[AM05] SnGeO4 (#65), uniaxial strain ∥ [100]: +1.5%: strain energy per atom = 2.349 meV per atom, axial stress under uniaxial loading (tensile positive) = 4.489 GPa
[r²SCAN+rVV10] ScSb2S4I (#123) (remark: doubtful: it includes the strain energy of another functional's geometry): ΔHf = -0.73 eV atom⁻¹
[r²SCAN+D3(BJ)] rock-salt tin monoarsenide: V/N = 23.3 Å³/atom
[CHGNet 0.3.0 (machine-learned potential)] 2H-LiNbS2 (#194), under uniaxial strain of -3.6% in the [11-20] direction, other dimensions fixed: lowest zone-center optical phonon frequency (negative if imaginary) = 47.76 cm⁻¹
[r2SCAN meta-GGA] SrTi2HfO6 (P4/mmm): V/N = 11.5 Å³/atom
[DFT (PBE)] HfNbSi2O8 (#3), uniaxial strain ∥ [100]: -1.2%: maximum first-shell Hf–neighbour separation r_max = 2.094 angstrom, avg. transverse strain εT = 0.307 %
[HSE06@PBE] wurtzite cadmium(II) telluride: calculated electronic band gap = 1.54 eV [experimental value: CdTe (P63mc): band gap = 1.47 eV (film, UV-Vis absorption)]
[DFT-LDA] SnGeSi6 (P-42m): V/N = 21.5 Å³/atom
[r2SCAN meta-GGA] BaPbTi2O6 (#25), under uniaxial strain of +2% in the [001] direction, other dimensions fixed (remark: doubtful): mh* (harmonic average over directions) = 0.928 m0
[DFT (PBE)] Bi3AlO6 (#146) (remark: doubtful): mh* (harmonic average over directions) = 1.826 m0
[DFT (PBE)] InSb (indium monoantimonide) (#59), +1% biaxial strain in (100), no Poisson relaxation: DOS near EF (about ±0.2 eV) = 0.645 states/eV per atom, average electron speed at the Fermi level = 7.791 10⁵ m/s, strain energy per atom = 1.852 meV per atom, mean biaxial stress (tension positive) = 0.918 GPa
[MACE-MPA-0 (machine-learned potential)] PdTe2 (P-3m1), +1% biaxial strain in the (0001) plane: strain energy per atom = 1.550 meV per atom, mean biaxial stress (tension positive) = 0.973 GPa
[DFT-LDA] wurtzite carborundum, from an initial WZ structure (remark: doubtful: it includes the strain energy of another functional's geometry): relative energy E_rel (reference: P3m1 structure) = -815.1 meV per atom
[DFT (PBEsol)] Sr2HfSnO6 (#123): ΔHf = -2.91 eV atom⁻¹
[DFT-LDA] cubic perovskite caesium lead bromide (remark: doubtful: it includes the strain energy of another functional's geometry): ΔHf = -1.48 eV atom⁻¹
[DFT (PBE)] Sn2Si3Ge5 (#8), biaxial ε∥ = +2.4%, (100) plane (remark: doubtful): DOS near EF (about ±0.2 eV) = 0.025 states/eV per atom